Calculated properties

rhombohedral BaFe2O6Ti (space group R3) | PET-OMat-S (machine-learned potential) | elastic stiffness coefficient c44 36.74 GPa | VRH Poisson's ratio 0.321 | polycrystalline longitudinal sound velocity 6.301 km s⁻¹ | polycrystalline transverse sound velocity 3.238 km s⁻¹ | Debye temperature from elastic constants 467.4 K
hexagonal iron germanide, +1.2% shear strain between [0001] and [1-100] | DFT-PBE | magnetic moment per atom 0.69 Bohr magnetons per atom [measured: unstrained FeGe (B20, P213): saturation moment per atom 0.5 μB (bulk, field-saturated helimagnet)]
trigonal Ga3InTe4 (space group P3m1), +2% biaxial strain in the (0001) plane | MACE-MPA-0+D3(BJ) (machine-learned potential) | energy difference ΔE with respect to the unstrained lattice 6.054 meV per atom | half-trace of the in-plane stress tensor (compression negative) 1.528 GPa
trigonal lithium calcium silicate (space group P3121), +2.4% uniaxial strain along [0001] | PET-OMat-S (machine-learned potential) | energy difference ΔE with respect to the unstrained lattice 3.305 meV per atom | tension-positive uniaxial stress 3.937 GPa
tetragonal PZT 50/50 (space group I4mm), -1% biaxial strain in the (001) plane | DFT-PBEsol | atomic volume 13.3 A^3/atom
rhombohedral BaO6SrZr2 (space group R3m) | rigid-ion Morse (force field) (remark: doubtful) | G_H 102.7 GPa | VRH Young's modulus 259.0 GPa | elastic stiffness coefficient c11 387.7 GPa | elastic stiffness coefficient c12 77.63 GPa | elastic stiffness coefficient c44 77.44 GPa | VRH Poisson's ratio 0.262
orthorhombic GeSiTi2 (space group Pmmm) | DFT (LDA) | atomic volume 14.4 A^3/atom
tetragonal CoFe6Pt (space group P4/mmm) | SevenNet-l3i5 (machine-learned potential) | minimum optical phonon frequency ω_min at the Γ point (imaginary modes negative) 60.71 cm-1
orthorhombic HfO8Zr3 (space group C222) | DFT-HSE06 | calculated direct gap E_g,dir 5.682 eV
trigonal MoNiP2 (space group P-3m1) | PET-OMat-S (machine-learned potential) (remark: without LO-TO splitting) | highest Γ-point phonon frequency 367 cm-1
wurtzite cadmium selenide | DFT-PBE | atomic volume 29.8 A^3/atom [measured: volume 28.05 Å³/atom (diffraction)]
TaNbCN (space group Pmm2), -2% uniaxial strain along [010] | PET-OMat-S (machine-learned potential) | atomic volume 11.2 A^3/atom
AgCu5Sn2 (space group Amm2) | SevenNet-l3i5 (machine-learned potential) (remark: without LO-TO splitting) | highest Γ-point phonon frequency 197 cm-1
rhombohedral CHf2N (space group R-3m), +2% uniaxial strain along [0001] | DFT (LDA) | mean ε_trans -0.455 %
cubic CsHgCl3 (space group Pm-3m), +0.75% uniaxial strain along [110] | DFT-PBE | calculated density 4.624 g/cm3 | mean distance to the closest neighbouring atom 2.922 Å | minimum first-shell coordination distance d_min of Hg 2.695 Å | maximum first-shell bond length around mercury 2.707 Å | mean ε_trans -0.244 %
rhombohedral Mg2O6SiSn (space group R3) | MACE-MPA-0 (machine-learned potential) | minimum optical phonon frequency ω_min at the Γ point (imaginary modes negative) 190.3 cm-1
tetragonal Co4Fe7Ni3 (space group P4/mmm), -2.25% uniaxial strain along [001] | DFT-r2SCAN | magnetic moment per atom 2.15 Bohr magnetons per atom
tetragonal O6SnSr2Ti (space group I4/m), -1.2% biaxial strain in the (001) plane | optB88-vdW | calculated direct gap E_g,dir 2.749 eV
tetragonal HfO4Sn (space group P-4m2) | MACE-MPA-0 (machine-learned potential) | atomic volume 11.5 A^3/atom
trigonal Cu2GaO4Y (space group P-3m1) | mBJ | CBM effective mass 0.57 m_e
rock-salt rubidium chloride (space group Fm-3m) | revPBE | atomic volume 40.7 A^3/atom [measured: volume 35.63 Å³/atom (diffraction)]
orthorhombic CoFeMnPt (space group Pmmm), +1% biaxial strain in the (100) plane, other dimensions held | DFT-PBEsol | mean distance to the closest neighbouring atom 2.575 Å | minimum first-shell coordination distance d_min of Mn 2.574 Å | maximum first-shell bond length around manganese 2.612 Å
orthorhombic O4VW (space group Cmmm), +1% biaxial strain in the (001) plane | DFT-PBE | atomic volume 10.7 A^3/atom
cubic AlLa3P (space group Pm-3m) | DFT-PBE | atomic volume 34.8 A^3/atom
rhombohedral antimony (space group R-3m), -1% biaxial strain in the (0001) plane | DFT-PBEsol (remark: doubtful) | electronic DOS in a window of about ±0.2 eV centered on the Fermi energy 0.115 states/eV per atom
trigonal Cd3SeTe2 (space group P3m1), -2.4% uniaxial strain along [0001] | DFT-PBEsol | atomic volume 32.0 A^3/atom
trigonal C2MoSi (space group P3m1), +2.4% biaxial strain in the (0001) plane | PET-OMat-S (machine-learned potential) (remark: without LO-TO splitting) | highest Γ-point phonon frequency 721 cm-1
tetragonal I2K2Na2O (space group I4/mmm), +3.6% biaxial strain in the (001) plane, other dimensions held | vdW-DF-C09 | calculated band gap 1.43 eV
IrAl (space group P3m1), -3% biaxial strain in the (0001) plane, other dimensions held | DFT-PBE | mean distance to the closest neighbouring atom 2.542 Å | minimum first-shell coordination distance d_min of Ir 2.513 Å | maximum first-shell bond length around iridium 2.829 Å
cubic AlAs4In3 (space group P-43m) | DFT-PBE (remark: without LO-TO splitting) | highest Γ-point phonon frequency 309 cm-1
tetragonal CaSc2Si2 (space group P4mm) | PET-OMAD-S+D3(BJ) (machine-learned potential) | minimum optical phonon frequency ω_min at the Γ point (imaginary modes negative) 87.51 cm-1
rock-salt tin(II) telluride (space group Fm-3m), +2% biaxial strain in the (001) plane | DFT-PBEsol | energy difference ΔE with respect to the unstrained lattice 9.665 meV per atom | half-trace of the in-plane stress tensor (compression negative) 2.550 GPa